DFT results

According to DFT-PBEsol, LaCoGe (P4/nmm, No. 129) (remark: the magnetic order is undecided) has a net magnetic moment μ of 0.12 μB/atom.
According to r2SCAN+rVV10, gold(I) iodide (P42/ncm, No. 138) has a m*_DOS,e of 1.31 m_0, an electron effective mass in the lightest direction of 0.39 m_0, an electron effective mass in the heaviest direction of 0.55 m_0, an energy separation to the next conduction band at the CBM of 0.10 eV, a hole density-of-states effective mass of 1.17 m_0 and a smallest principal effective mass of holes of 0.42 m_0.
According to DFT-r2SCAN, LiAuF4 (C2/m) has a volumetric mass density of 5.98 g/cm3, an energy relative to the most stable decomposition products of 24 meV per atom and a cohesion energy of 3.31 eV per atom.
At the r2SCAN, of the electrons alone, at long wavelengths level, TaOCl3 (P42/mnm, No. 136) shows a refractive index n of 1.879 and a birefringence δ of 0.222.
At the DFT-r2SCAN level, LaCuO3 (Pnma, No. 62) shows a net magnetic moment μ of 0.00 μB/atom.
At the r2SCAN+rVV10 level, Mg5SiSb2 (R-3m) shows a m*_DOS,e of 1.41 m_0, an electron effective mass in the lightest direction of 0.20 m_0, an electron effective mass in the heaviest direction of 29.92 m_0, an energy separation to the next conduction band at the CBM of 0.33 eV, a hole density-of-states effective mass of 0.51 m_0 and a smallest principal effective mass of holes of 0.13 m_0.
According to DFT-HSE06, KSrAs (P-6m2, No. 187) has a net magnetic moment μ of 0.00 μB/atom.
According to DFT-PBEsol, TaNb4Sb2Te2 (Cm, No. 8) has a mean linear thermal expansion coefficient at room temperature (full QHA, PBEsol) of 8.5 ppm/K, a PBEsol share of the thermal expansion from γ > 0 modes offset by γ < 0 modes at room temperature of 0.0 % and a mismatch in average coefficient of linear thermal expansion (CLTE) between 300 and 1000 K against a reference of 8 × 10⁻⁶/K (PBEsol) of 0.6 ppm/K.
According to r2SCAN+rVV10, LiSnN (P63mc, No. 186) has a lowest optical phonon frequency ω_opt(Γ) of 26 cm⁻¹ and a wavenumber of the highest vibrational mode at the Brillouin zone center with TO–LO splitting of 557 cm⁻¹.
At the PBEsol, with HSE06's band energies level, MgH2 (I41/amd) (carriers: holes) shows a hole mobility μh along the most favorable axis, calculated with full matrix elements of 190 cm2/V·s, an in-plane hole mobility (ab plane of a tetragonal, trigonal or hexagonal crystal) of 190 cm2/V·s, a μp ∥ c (uniaxial crystal) of 31 cm2/V·s, a weighted hole mobility μ(m*_DOS/me)^(3/2) of 150 cm2/V·s, a hole transport relaxation time τh of 60 fs and an absolute value of the Seebeck coefficient S at p = 10¹⁸ cm⁻³ (p-type, same model) of 450 μV/K.
At the isotropic Eliashberg theory in r2SCAN level, ZrTaTc2 (Fm-3m, No. 225) shows an isotropic Eliashberg Tc (r2SCAN) of 0.7 K.
According to DFT-PBEsol, WMo3C4 (P-6m2) has a ρph(300 K) along the most conductive axis of 7.93 μΩ cm, an electrical resistivity anisotropy ratio (max/min) of 1.35 and a resistivity of a square wire of width 8 nm at room temperature of 21.9 μΩ cm.
At the r2SCAN+rVV10 level, TiMoO2(PO4)2 (C2/c, No. 15) shows a dn_avg/dP of 17.32 10⁻³ per GPa, a maximum stress-optic coefficient of 15.77 per TPa, a maximum M2 (longitudinal acoustic mode) of 59.4 10⁻¹⁵ s³/kg and a maximum Brillouin figure of merit n⁷p²/(ρv) of 589 10⁻⁹ m² s/kg.
At the DFT-r2SCAN level, ThRuP (I41md) shows a net magnetic moment μ of 0.00 μB/atom.
At the DFT-r2SCAN level, BaCaOsH6 (F-43m, No. 216) shows a net magnetic moment μ of 0.00 μB/atom.
Experimentally, Tl2Te3 (Cc) has a volume of 32.91 Å³/atom (diffraction). According to r2SCAN+rVV10, dithallium tritelluride (C2/c, No. 15) has an average volume per atom of 33.4 Å³/atom.